Simulation summary

Within PET-MAD-S 1.6 (machine-learned potential), ZnTi₂N MAX phase is found to have a volume of 12.8 Å³/atom.
orthorhombic InCu₂Ca₂ [No. 71] (in the Ba₂Cu₂In lattice) was studied in PET-OMat-S (machine-learned potential) (remark: doubtful: it relaxed to a cell whose proportions differ from the given one's by over 8%), where its lowest optical phonon at the zone centre (negative if imaginary) equals 49.91 cm⁻¹.
Within r²SCAN+SOC, tetragonal ordered Hf₀.₅Zr₂.₅Rh₂Cu [No. 107] ((110) plane strained biaxially by +4.5%, remaining dimensions unchanged) is found to have a theoretical band gap of 0.00 eV.
Within r2SCAN, tetragonal tricopper silicide [No. 139] is found to have a resistivity from phonons at 300 K (in the basal plane) of 5.417 μΩ cm, a resistivity from phonons at 300 K (along c) of 6.926 μΩ cm, an electron-phonon coupling constant λ of 0.261 and an electrons' mean free path at 300 K of 16.56 nm. In the lab, Cu3Si (phase not stated) shows a resistivity of 53 μΩ cm (film, 293 K).
cubic Al₃BN₄ [No. 215] (P = 3 GPa) was studied in HSE06+BSE, where its refractive index at 589 nm with excitons equals 2.216.
Within MACE-MPA-0 (machine-learned potential), rhombohedral Pb₂FeLiO₆ [No. 146] is found to have a volume of 12.7 Å³/atom.
Within DD-r²SCANH, tetragonal magnesium scandium selenide [No. 121] is found to have a theoretical band gap of 3.77 eV. In the lab, MgSc2Se4 (Fd-3m) shows a band gap of 2.3 eV (powder, optical absorption).
GaTa₂C MAX phase [No. 194] was studied in r2SCAN, where its resistivity from phonons at 300 K (in the basal plane) equals 14.90 μΩ cm, its resistivity from phonons at 300 K (along c) equals 52.87 μΩ cm, its electron-phonon coupling constant λ equals 0.451 and its electrons' mean free path at 300 K equals 7.256 nm.
monoclinic Bi₂Se₂Te [No. 8] was studied in vdW-DF3-opt1, where its volume equals 30.1 Å³/atom. Measurements on Bi2Se2Te (R-3m) find a volume of 29.43 Å³/atom (diffraction).
orthorhombic NiPtGeSi [No. 26] was studied in HSE06, where its theoretical band gap equals 0.00 eV.
tetragonal Al₂AuZr [No. 123] was studied in LDA (VWN), where its density of states within about 0.2 eV of the Fermi level equals 0.405 states/eV per atom and its mean Fermi velocity equals 6.014 10⁵ m/s.
cubic BiRh₄Nb₄Sb₃ [No. 215] was studied in PBEsol, where its bulk modulus equals 161 GPa.
Within r2SCAN, tetragonal digallium tritelluride [No. 109] (biaxially strained by -0.75% in the (001) plane) is found to have a static dielectric constant of 9.3.
Within PET-OMat-S (machine-learned potential), cubic InCoMn₂ [No. 216] (remark: not the ground state) is found to have a lowest optical phonon at the zone centre (negative if imaginary) of 151.5 cm⁻¹.
rhombohedral Al₃VZr₂ [No. 166] (-1.2% strain applied along the [0001] axis) was studied in r2SCAN, where its volume equals 17.6 Å³/atom.
orthorhombic ordered Si₀.₅Ge₀.₁₂₅Sn₀.₃₇₅ [No. 25] (P = 1 GPa) was studied in r2SCAN, where its longest distance from Ge to its first shell of neighbours equals 2.593 Å and its change in volume equals -1.429 %.
orthorhombic ordered Hg₀.₇₅Cd₀.₂₅S₀.₅Se₀.₅ [No. 35] was studied in TASK, where its theoretical smallest direct gap equals 0.482 eV.
Within LDA, ScZnPO [R-3m] is found to have a hole mass (harmonic mean over directions) of 0.295 m_e.
Within PBEsol, Na [Im-3m] is found to have a volume of 36.3 Å³/atom. When it is measured, the volume is 37.98 Å³/atom (78 K, diffraction).
Within r2SCAN, HfRu2Ti [P4/mmm] is found to have a resistivity times mean free path, ρλ (along c) of 18.44 10⁻¹⁶ Ω m².
tetragonal ZnZrCd [No. 129] was studied in r2SCAN (remark: doubtful: two programs disagree under PBEsol), where its lattice constant c equals 12.08 Å.
Within optB88-vdW, rhombohedral TaS₂H [No. 160] (remark: doubtful) is found to have an electron effective mass of 0.70 m_e.
HgTlAlSeTe3 [P1] was studied in HSE06, where its volume equals 33.0 Å³/atom.
SrBiAgSe3 [Cmcm] was studied in HSE06, where its theoretical band gap equals 1.80 eV.